AgLiF₂ [#166], -1% [11̄00] uniaxial strain by RPBE -> volume 13.6 Å³/atom
Al₃BAs₄ [#160] by GFN1-xTB (tight binding) -> volume 19.6 Å³/atom
LiAgB2C2 [Imm2] by DFT (PBEsol) -> volume 8.9 Å³/atom
Al₂CuAgS₄ [#82] by DFT (PBE) -> volume 20.1 Å³/atom
ZrPbO₃ [#38] by DFT (r2SCAN) -> volume 14.6 Å³/atom [experiment: volume = 14.36 Å³/atom (diffraction)]
VO₂ [#139] by DFT (r2SCAN) -> volume 23.4 Å³/atom [experiment: VO2 (P21/c): volume = 9.79 Å³/atom (diffraction)]
CuAl2-type NiZr₂, -1.6% equibiaxial strain in (001) by MACE-MPA-0 (machine-learned potential) -> volume 18.4 Å³/atom [experiment: unstrained NiZr2 (I4/mcm): volume = 18.32 Å³/atom (diffraction)]
HfSiC₂ [#156] by DFT (PBEsol) -> volume 13.1 Å³/atom
InBiS2 [P3m1], at 6 GPa by DFT (PBEsol) -> volume 23.5 Å³/atom
alpha-quartz GeO₂ by SCAN -> volume 13.4 Å³/atom [experiment: volume = 13.53 Å³/atom (diffraction)]
Sb₆TeSe₅ [#156] by PBE+D3(BJ) -> volume 27.5 Å³/atom
CuRu₂ [#123] by DFT (PBE) -> volume 15.6 Å³/atom
MoSeTe [P63mc] by rev-vdW-DF2 -> volume 22.8 Å³/atom
TaMg₁₄Na [#187] by MACE-MPA-0 (machine-learned potential) -> volume 22.5 Å³/atom
Zn2SSe [P3m1], at 0.5 GPa by PET-OMat-S (machine-learned potential) -> volume 21.7 Å³/atom
TiHfSi₂ [#26], +0.75% equibiaxial strain in (001) by CHGNet 0.3.0 (machine-learned potential) -> volume 16.2 Å³/atom
MoRu₄NbC₆ [#187], +1.5% [0001] uniaxial strain by MACE-MPA-0 (machine-learned potential) -> volume 10.1 Å³/atom
Hg [#191], -0.8% [0001] uniaxial strain by PBE+D3 -> volume 28.3 Å³/atom [experiment: unstrained Hg (P21/c): volume = 45.13 Å³/atom (diffraction)]
Sn₂CdZnO₆ [#146], +1.2% [0001] uniaxial strain by DFT (LDA) -> volume 11.9 Å³/atom
MoW₂O₉ [#65], -0.75% equibiaxial strain in (001) by DFT (r2SCAN) -> volume 14.8 Å³/atom
KF [Fm-3m], at 2.5 GPa by DFT (r2SCAN) -> volume 17.7 Å³/atom [experiment: KF (Fm-3m) at ambient pressure: volume = 19.11 Å³/atom (diffraction)]
Al₂In₂ScYN₆ [#156], +1% [0001] uniaxial strain by DFT (PBEsol) -> volume 11.3 Å³/atom
SnPtS4 [P-3m1] by PBE+D3(BJ) -> volume 20.1 Å³/atom
Cs2Sn2Br3I3 [Pmmm], -1.5% biaxial strain in the (001) plane by MACE-MPA-0+D3(BJ) (machine-learned potential) -> volume 42.2 Å³/atom
Rh₃NdC [#221], -1.5% equibiaxial strain in (001) by DFT (PBEsol) -> volume 14.3 Å³/atom
Pd₄GeSi [#187] by DFT (PBE) -> volume 14.9 Å³/atom
M'-TaLuO₄ by DFT (PBEsol) -> volume 11.8 Å³/atom [experiment: volume = 11.92 Å³/atom (diffraction)]
SnMo₂TiTe₈ [#12] by DFT (PBEsol) -> volume 27.7 Å³/atom
AlGdO₃ [#167] by MACE-MPA-0+D3(BJ) (machine-learned potential) -> volume 10.3 Å³/atom [experiment: AlGdO3 (Pnma): volume = 10.38 Å³/atom (295 K, diffraction)]
clinopyroxene MnCaGe₂O₆ by PBE+U -> volume 12.9 Å³/atom
GaIn₂LuO₆ [#146] by DFT (r2SCAN) -> volume 12.1 Å³/atom
YTaO4 [P-4m2] by SevenNet-0 (machine-learned potential) -> volume 11.6 Å³/atom [experiment: YTaO4 (P2/c): volume = 12.25 Å³/atom (diffraction)]